{"compound": "Ge3Si5", "space_group": "Amm2, no. 38", "method": "r2SCAN meta-GGA", "calculated largest Eg near the Fermi energy [eV]": 0.684, "calculated energy of the lowest unoccupied state relative to the highest occupied state [eV]": 0.684}
{"compound": "dialuminum triselenide", "space_group": "R3, no. 146", "method": "HSE06+D3(BJ)", "calculated largest Eg near the Fermi energy [eV]": 1.984, "calculated energy of the lowest unoccupied state relative to the highest occupied state [eV]": 1.984, "observed": "Al2Se3 (defect wurtzite, P63mc): band gap = 3.1 eV (300 K)"}
{"compound": "Na3Li3Bi2", "space_group": "P-6m2, no. 187", "system": "Sb_Bi (next to 2 Li and 9 Na), substituted fraction x = 1/6", "method": "revPBE+D3(BJ)", "calculated largest Eg near the Fermi energy [eV]": 0.370, "calculated energy of the lowest unoccupied state relative to the highest occupied state [eV]": 0.370}
{"compound": "ScGa2Al3N6", "space_group": "Cm, no. 8", "system": "Va_Al[0] (site 1 of 3), calculated in a cell of 36 atoms", "method": "HSEsol", "calculated largest Eg near the Fermi energy [eV]": 1.999, "calculated energy of the lowest unoccupied state relative to the highest occupied state [eV]": 0.758, "cell spin magnetic moment [μB]": 3, "maximum atom-resolved spin moment [μB]": 0.588}
{"compound": "elemental selenium", "space_group": "P3_121, no. 152", "method": "DFT (PBE)", "calculated largest Eg near the Fermi energy [eV]": 0.446, "calculated energy of the lowest unoccupied state relative to the highest occupied state [eV]": 0.446, "observed": "band gap = 1.8 eV (298 K)"}
{"compound": "Mg2Zn3O5", "space_group": "R-3m, no. 166", "system": "Y_Mg, substituted fraction x = 1/8", "method": "r2SCAN+D3(BJ)", "calculated largest Eg near the Fermi energy [eV]": 2.515, "calculated energy of the lowest unoccupied state relative to the highest occupied state [eV]": 0.000, "observed": "Zn0.6Mg0.4O (alloy, wurtzite, P63mc): optical gap = 4.35 eV (film, 298 K, approximate, excitonic absorption edge, barrier layers, optical transmittance)"}
{"compound": "Al8As7Sb", "space_group": "C2", "system": "Pb substituting for Al (site 2 of 4), 1 in 16", "method": "r2SCANh", "calculated largest Eg near the Fermi energy [eV]": 0.886, "calculated energy of the lowest unoccupied state relative to the highest occupied state [eV]": 0.360, "cell spin magnetic moment [μB]": 1, "maximum atom-resolved spin moment [μB]": 0.106}
{"compound": "AlInO3", "space_group": "R3c, no. 161", "method": "revTPSS", "calculated largest Eg near the Fermi energy [eV]": 2.485, "calculated energy of the lowest unoccupied state relative to the highest occupied state [eV]": 2.485}
{"compound": "SnSi4C5", "space_group": "Cm, no. 8", "method": "HSE06 hybrid DFT", "calculated largest Eg near the Fermi energy [eV]": 1.813, "calculated energy of the lowest unoccupied state relative to the highest occupied state [eV]": 1.813}
{"compound": "Al5P3As2", "space_group": "Cm, no. 8", "method": "PBE0", "calculated largest Eg near the Fermi energy [eV]": 2.659, "calculated energy of the lowest unoccupied state relative to the highest occupied state [eV]": 2.659}
{"compound": "calcium metastannate", "space_group": "R-3, no. 148", "method": "DFT (PBE)", "calculated largest Eg near the Fermi energy [eV]": 3.125, "calculated energy of the lowest unoccupied state relative to the highest occupied state [eV]": 3.125, "observed": "band gap = 4.4 eV (powder, optical absorption)"}
{"compound": "InGaS2", "space_group": "R3m, no. 160", "method": "PBEsol+D3(BJ)", "calculated largest Eg near the Fermi energy [eV]": 0.848, "calculated energy of the lowest unoccupied state relative to the highest occupied state [eV]": 0.848}
{"compound": "Ge3SiO8", "space_group": "P2, no. 3", "method": "DFT (PBEsol)", "calculated largest Eg near the Fermi energy [eV]": 2.639, "calculated energy of the lowest unoccupied state relative to the highest occupied state [eV]": 2.639}
{"compound": "CaMg3O8", "space_group": "R-3, no. 148", "system": "Sr_Mg, substituted fraction x = 1/12", "method": "r2SCAN meta-GGA", "calculated largest Eg near the Fermi energy [eV]": 4.088, "calculated energy of the lowest unoccupied state relative to the highest occupied state [eV]": 4.088}
{"compound": "Mg2SiO4", "space_group": "Fd-3m", "system": "Ga substituting for Si, 12.5% Ga", "method": "DFT (PBEsol)", "calculated largest Eg near the Fermi energy [eV]": 4.658, "calculated energy of the lowest unoccupied state relative to the highest occupied state [eV]": 0.000, "observed": "undoped Mg2SiO4 (forsterite, olivine, Pnma): band gap = 8.8 eV (approximate)"}
{"compound": "rock-salt magnesium monoxide", "system": "F_O, 12.5% F doping", "method": "TPSS", "calculated largest Eg near the Fermi energy [eV]": 4.037, "calculated energy of the lowest unoccupied state relative to the highest occupied state [eV]": 0.000, "observed": "undoped MgO (magnesia, Fm-3m): band gap = 7.8 eV"}
{"compound": "Ga2AlP2As", "space_group": "P3m1, no. 156", "method": "B3LYP", "calculated largest Eg near the Fermi energy [eV]": 2.780, "calculated energy of the lowest unoccupied state relative to the highest occupied state [eV]": 2.780}
{"compound": "M'-type yttrium orthotantalate", "system": "F_O (4-fold site), substituted fraction x = 1/16", "method": "HSE06@PBE", "calculated largest Eg near the Fermi energy [eV]": 4.769, "calculated energy of the lowest unoccupied state relative to the highest occupied state [eV]": 1.028, "cell spin magnetic moment [μB]": 1, "maximum atom-resolved spin moment [μB]": 0.528, "observed": "undoped YTaO4 (P2/c): band gap = 5.1 eV (powder, absorption edge and luminescence excitation)"}
{"compound": "Al2PAs", "space_group": "R3m, no. 160", "system": "Va_P[0], 28-atom supercell under -1% (0001) biaxial strain ({111} of the parent cubic lattice)", "method": "rSCAN", "calculated largest Eg near the Fermi energy [eV]": 0.924, "calculated energy of the lowest unoccupied state relative to the highest occupied state [eV]": 0.000}
{"compound": "rock-salt BaSe", "space_group": "Fm-3m", "method": "HSE06@PBE", "calculated largest Eg near the Fermi energy [eV]": 2.713, "calculated energy of the lowest unoccupied state relative to the highest occupied state [eV]": 2.713, "observed": "band gap = 3.7 eV"}
{"compound": "In2Ga4SeS5", "system": "two-dimensional crystal", "method": "r2SCAN+D3(BJ)-ATM", "calculated largest Eg near the Fermi energy [eV]": 2.325, "calculated energy of the lowest unoccupied state relative to the highest occupied state [eV]": 2.325}
{"compound": "Mg3HgS3Se", "space_group": "Pm, no. 6", "system": "Va_Hg[0], calculated in a cell of 32 atoms", "method": "HSE06@PBE", "calculated largest Eg near the Fermi energy [eV]": 2.334, "calculated energy of the lowest unoccupied state relative to the highest occupied state [eV]": 2.334}
{"compound": "SiGe", "space_group": "R3m, no. 160", "system": "Ga_Si (site 1 of 5), 6.67% Ga doping", "method": "DFT (PBEsol)", "calculated largest Eg near the Fermi energy [eV]": 0.354, "calculated energy of the lowest unoccupied state relative to the highest occupied state [eV]": 0.000, "observed": "Si0.5Ge0.5 (alloy, amorphous): optical gap = 1.45 eV (film, hydrogenated a-Si,Ge:H, about 50 at.% Ge, glow discharge, Tauc plot)"}
{"compound": "elemental phosphorus", "system": "Sb_P in a sheet, 5.56% Sb doping", "method": "r2SCAN meta-GGA", "calculated largest Eg near the Fermi energy [eV]": 1.884, "calculated energy of the lowest unoccupied state relative to the highest occupied state [eV]": 1.884}
{"compound": "huntite-type YFe3B4O12", "space_group": "R32, no. 155", "method": "HSE06 hybrid DFT", "remark": "not the ground state", "calculated largest Eg near the Fermi energy [eV]": 3.315, "calculated energy of the lowest unoccupied state relative to the highest occupied state [eV]": 3.315, "maximum atom-resolved spin moment [μB]": 4.292}
{"compound": "PbTiO3", "space_group": "Cmm2", "system": "Cl substituting for O (2-fold site), under -2.4% of biaxial strain in the (110) plane, 1 in 24", "method": "r2SCAN meta-GGA", "calculated largest Eg near the Fermi energy [eV]": 2.266, "calculated energy of the lowest unoccupied state relative to the highest occupied state [eV]": 0.000}
{"compound": "8H-carborundum", "space_group": "P6_3mc, no. 186", "method": "HSE06 hybrid DFT", "calculated largest Eg near the Fermi energy [eV]": 2.681, "calculated energy of the lowest unoccupied state relative to the highest occupied state [eV]": 2.681, "observed": "band gap = 2.86 eV (8H, indirect, exciton gap)"}
{"compound": "niobyl phosphate", "space_group": "P4/nmm, no. 129", "system": "Ge_P, substituted fraction x = 1/4", "method": "HSE03", "remark": "doubtful: the moment doesn't fit the electron count, so bands are partly filled on this k-mesh", "calculated largest Eg near the Fermi energy [eV]": 4.531, "calculated energy of the lowest unoccupied state relative to the highest occupied state [eV]": 0.000, "cell spin magnetic moment [μB]": 0.756, "maximum atom-resolved spin moment [μB]": 0.064}
{"compound": "HfSiO4", "space_group": "Cmmm", "system": "neutral O vacancy (next to 1 Si), 24-atom cell", "method": "DFT (PBE)", "calculated largest Eg near the Fermi energy [eV]": 1.384, "calculated energy of the lowest unoccupied state relative to the highest occupied state [eV]": 0.935, "observed": "undoped HfSiO4 (amorphous): band gap = 6.0 eV"}
{"compound": "zinc-blende GaP", "space_group": "F-43m", "system": "neutral Ga interstitial, 32-atom cell", "method": "DFT (PBEsol)", "calculated largest Eg near the Fermi energy [eV]": 0.574, "calculated energy of the lowest unoccupied state relative to the highest occupied state [eV]": 0.000, "observed": "undoped GaP (zincblende, F-43m): band gap = 2.25 eV (indirect)"}
{"compound": "MgCd2SeTe2", "space_group": "P3m1, no. 156", "system": "Bi_Se, substituted fraction x = 1/4", "method": "r2SCAN meta-GGA", "calculated largest Eg near the Fermi energy [eV]": 0.260, "calculated energy of the lowest unoccupied state relative to the highest occupied state [eV]": 0.224}
{"compound": "WMoSe4", "space_group": "P-6m2, no. 187", "system": "W_Mo[0], calculated in a cell of 24 atoms", "method": "rev-vdW-DF2", "calculated largest Eg near the Fermi energy [eV]": 0.766, "calculated energy of the lowest unoccupied state relative to the highest occupied state [eV]": 0.766, "observed": "Mo0.5W0.5Se2 (monolayer, P63/mmc): optical gap = 1.57 eV (monolayer, 300 K, photoluminescence)"}